DFT results

1. Mn2AlAu (space group P4/mmm): DFT (PBEsol) (remark: without LO-TO splitting) highest optical phonon frequency at Γ 298 1/cm
2. YZnIn (space group C2/m, no. 12): r2SCAN meta-GGA electronic density of states near the Fermi level (within about 0.2 eV) 0.637 states/eV per atom
3. YInF6 (space group R-3): DFT-LDA (remark: doubtful: it relaxed to a cell whose proportions differ from the given one's by over 8%) C13 47.10 GPa, C33 93.87 GPa, C44 31.52 GPa, polycrystalline Poisson's ratio ν (Hill average) 0.348, longitudinal wave speed cL in a polycrystal 3.994 km s⁻¹, shear sound speed (polycrystalline) 1.928 km s⁻¹
4. beta-HgS (space group F-43m, no. 216), +1.5% biaxial strain in (001), no Poisson relaxation: MS1 total energy per atom referenced to zero strain 3.815 meV per atom, avg. in-plane stress (+ = tension) 1.635 GPa
5. TiTa2NiSi4 (space group Pmm2, no. 25), at a pressure of 3 GPa: SCAN+rVV10 electronic density of states near the Fermi level (within about 0.2 eV) 0.625 states/eV per atom
6. Rh10HfGe5 (space group Pm): DFT (PBEsol) atomic volume 14.1 Å³ per atom
7. Mg5Zr4 (space group I4/mmm, no. 139), +2% equibiaxial strain in (110): DFT (PBEsol) electronic density of states near the Fermi level (within about 0.2 eV) 0.733 states/eV per atom, total energy per atom referenced to zero strain 4.475 meV per atom, avg. in-plane stress (+ = tension) 1.565 GPa
8. SrMgYTaO6 (space group F-43m, no. 216): r2SCAN meta-GGA formation energy per atom -3.26 eV atom⁻¹
9. K2Ga2As3 (space group P2_1/c, no. 14): HSE06 hybrid DFT effective mass of electrons 0.18 m_e
10. Mg4Nb2O9 (space group P6_3/m, no. 176): MACE-MPA-0+D3(BJ) (machine-learned potential) formation energy per atom -2.85 eV atom⁻¹; vs observed: Mg4Nb2O9 (P-3c1): formation enthalpy -4424 kJ/mol (powder, DSC heat of reaction of MgO with Nb2O5)
11. C10H4F2O2S (space group Pnma, no. 62), at a pressure of 3 GPa: HSE06+D3 lattice parameter along the a axis 19.46 Å, b lattice parameter 11.10 Å, cell length c 3.453 Å, density ρ 2.014 g/cm³, nearest-neighbor distance averaged over all atoms 1.255 Å, minimum first-shell coordination distance d_min of F 1.349 Å; vs observed: C10H4F2O2S (Pnma): a = 19.837 Å (single crystal, 120 K, single-crystal X-ray diffraction, on the paper's own axes)
12. PdPt2Si4 (space group R-3m): MACE-MPA-0 (machine-learned potential) atomic volume 16.0 Å³ per atom